{"compound": "monoclinic Bi₄Na₂O₇", "space_group": "C2/c", "method": "r2SCAN", "high-frequency dielectric constant ε∞ (r2SCAN)": 4.26}
{"compound": "monoclinic CsTe₄", "space_group": "P2₁/c", "method": "r2SCAN", "high-frequency dielectric constant ε∞ (r2SCAN)": 11.30}
{"compound": "triclinic ordered GeSe₀.₈₇₅S₀.₁₂₅", "space_group": "P-1", "method": "r2SCAN", "high-frequency dielectric constant ε∞ (r2SCAN)": 12.39}
{"compound": "trigonal Zn₂SrAs₂", "space_group": "P-3m1", "method": "r2SCAN", "high-frequency dielectric constant ε∞ (r2SCAN)": 10.78}
{"compound": "monoclinic gallium(III) telluride", "space_group": "Cc", "method": "r2SCAN", "high-frequency dielectric constant ε∞ (r2SCAN)": 9.63}
{"compound": "trigonal ordered CdSe₀.₅S₀.₅", "space_group": "P3m1", "method": "r2SCAN", "high-frequency dielectric constant ε∞ (r2SCAN)": 5.89}
{"compound": "tetragonal CdRb₂SiSe₄", "space_group": "I-42m", "method": "r2SCAN", "high-frequency dielectric constant ε∞ (r2SCAN)": 4.67}
{"compound": "zinc-blende aluminum arsenide", "space_group": "F-43m", "method": "r2SCAN", "high-frequency dielectric constant ε∞ (r2SCAN)": 8.18, "experimental value": "electronic permittivity 8.16"}
{"compound": "tetragonal aluminum phosphate", "space_group": "I-4", "method": "r2SCAN", "high-frequency dielectric constant ε∞ (r2SCAN)": 2.10, "experimental value": "AlPO4 (P3221): electronic permittivity 2.32 (in the basal plane, optical value quoted from Weber's handbook)"}
{"compound": "CaFe2O4-type La₂BaO₄", "method": "r2SCAN", "high-frequency dielectric constant ε∞ (r2SCAN)": 4.25}
{"compound": "cubic RuMg₂H₆", "space_group": "Fm-3m", "method": "r2SCAN", "high-frequency dielectric constant ε∞ (r2SCAN)": 4.81}
{"compound": "Cu2BeSiS4", "space_group": "I-42m", "method": "r2SCAN", "high-frequency dielectric constant ε∞ (r2SCAN)": 6.58}
{"compound": "KU2P3O14", "space_group": "Pbcn", "method": "r2SCAN", "high-frequency dielectric constant ε∞ (r2SCAN)": 2.79}
{"compound": "rhombohedral Ti₃La₄O₁₂", "space_group": "R-3", "method": "r2SCAN", "high-frequency dielectric constant ε∞ (r2SCAN)": 5.50}
{"compound": "trigonal PbAs₂O₆", "space_group": "P-31m", "method": "r2SCAN", "high-frequency dielectric constant ε∞ (r2SCAN)": 4.13}
{"compound": "MgZn3S4", "space_group": "P-43m", "method": "r2SCAN", "high-frequency dielectric constant ε∞ (r2SCAN)": 4.97}